Calculated properties

| crystal | space group | method | remark | result | observed |
|---|---|---|---|---|---|
| CdRuBr$_6$ | P312 | r²SCAN+rVV10 | - | net magnetization 0.00 Bohr magnetons per atom | - |
| D03 Fe3Ga | Fm-3m | PBE | - | V/N 11.9 Å³ per atom | Fe3Ga (Pm-3m): volume = 12.67 Å³/atom (diffraction) |
| Cu3FeSnS5 | C222 | r²SCAN | - | heat of formation -0.46 eV atom⁻¹ | - |
| VMoO$_5$ | P4/n | r²SCAN+U+rVV10 | - | largest local moment 0.38 μB; μ_0M_s 0.00 T; energy of the lowest non-ferromagnetic order relative to the ferromagnetic state -21 meV per magnetic atom | ordered moment = 0.41 μB (for V, 2 K, neutron powder diffraction) |
| Li$_2$Mn$_2$(SO$_4$)$_3$ | Fmm2 | r²SCAN | - | calculated E$_g$ 3.74 eV | - |
| Mn$_3$Sn$_2$ | Pnma | r²SCAN | - | heat of formation -0.06 eV atom⁻¹ | - |
| BaAgSb | P63/mmc | HSE06 | - | calculated E$_g$ 0.50 eV | - |
| Ba$_2$MnFeO$_6$ | R-3m | r²SCAN+U | - | heat of formation -2.37 eV atom⁻¹ | - |
| NdMnB$_2$O$_8$ | P-1 | r²SCAN+rVV10 | - | bulk modulus B 40 GPa | - |
| Ca3SiO | Pm-3m | r²SCAN | - | V/N 20.7 Å³ per atom | Ca3SiO (Pnma): volume = 20.98 Å³/atom (diffraction) |
| Sr$_2$GeTcO$_6$ | Cmmm | r²SCAN+rVV10 | - | heat of formation -2.49 eV atom⁻¹ | - |
| L12 NiPt$_3$ | - | r²SCAN | - | volumetric mass density 18.73 g/cm3; energy relative to the most stable decomposition products 14 meV per atom; E$_{coh}$ 5.51 eV atom⁻¹; electronic DOS g(E$_F$) 1.30 per eV per atom | - |
| CdIn2Se4 | I-42m | HSE06 | - | calculated E$_g$ 1.66 eV | CdIn2Se4 (α, P-42m): band gap = 1.55 eV (indirect, photoconductivity) |
| LiMn$_2$InO$_4$ | Cmmm | r²SCAN+U | - | largest local moment 4.26 μB; μ_0M_s 0.00 T; energy of the lowest non-ferromagnetic order relative to the ferromagnetic state -53 meV per magnetic atom | - |
| La2Hf2N7 | C2/m | r²SCAN | - | heat of formation -1.09 eV atom⁻¹ | - |
| CuAl2PN4 | I-42m | r²SCANh | - | net magnetization 0.00 Bohr magnetons per atom | - |
| LiBePO4 | I-4 | G0W0 with the Bethe-Salpeter equation (from r²SCAN) | estimated for the indirect exciton, with the direct one at 9.49 eV | calculated optical energy gap from BSE on top of G0W0 8.93 eV | - |
| LiTaN$_2$ | I4$_1$/amd | r²SCAN | - | bulk modulus B 209 GPa | - |
| Lu$_3$Fe$_2$Si$_3$ | Cmcm | r²SCAN | - | net magnetization 0.00 Bohr magnetons per atom | - |
| ZnCr$_2$TcO$_6$ | R3 | r²SCAN+U | - | V/N 10.2 Å³ per atom | - |
| Cs2CeI6 | Fm-3m | the Hubbard-I limit (on PBEsol, with multiplets scaled to measurement) | - | valency of the f-element ion within the Hubbard-I approximation 3; Hubbard-I excitation energy for fⁿ → fⁿ⁺¹ + valence-band hole 4.9 eV | - |
| Eu$_2$InN | Cmcm | the Hubbard-I limit (on PBEsol, with multiplets scaled to measurement) | - | valency of the f-element ion within the Hubbard-I approximation 2 | - |
| ZnFe$_2$TcO$_6$ | R3 | r²SCAN | - | net magnetization 0.20 Bohr magnetons per atom | - |
| Ag$_2$GaBS$_4$ | I-4 | r²SCAN | - | calculated E$_g$ 2.11 eV | - |
| Pb$_4$MnS$_5$ | Pmmn | r²SCAN | - | volumetric mass density 6.57 g/cm3; energy relative to the most stable decomposition products 39 meV per atom; E$_{coh}$ 3.64 eV atom⁻¹ | - |
| Na2RuTaO6 | P21/c | HSE06 | - | calculated smallest direct gap 1.56 eV; volumetric mass density 6.27 g/cm3 | - |
| CrBrCl | Pmn2$_1$ | r²SCAN+rVV10 | - | volumetric mass density 3.82 g/cm3; E$_{coh}$ 3.38 eV atom⁻¹ | - |
| CoFeF$_6$ | P-1 | r²SCAN+U | - | net magnetization 0.12 Bohr magnetons per atom | - |
| LiYF4 | Cmcm | PBE | - | calculated smallest direct gap 6.69 eV | LiYF4 (scheelite, I41/a): band gap = 10.0 eV |
| BaGaSiH | P6$_3$/mmc | r²SCAN | - | net magnetization 0.00 Bohr magnetons per atom | - |
| Mn$_2$Ni$_4$InSn | R-3m | PBE | - | net magnetization 1.05 Bohr magnetons per atom | - |
| Mg(HF$_2$)$_2$ | P4/nbm | r²SCAN+rVV10 | - | V/N 8.5 Å³ per atom | - |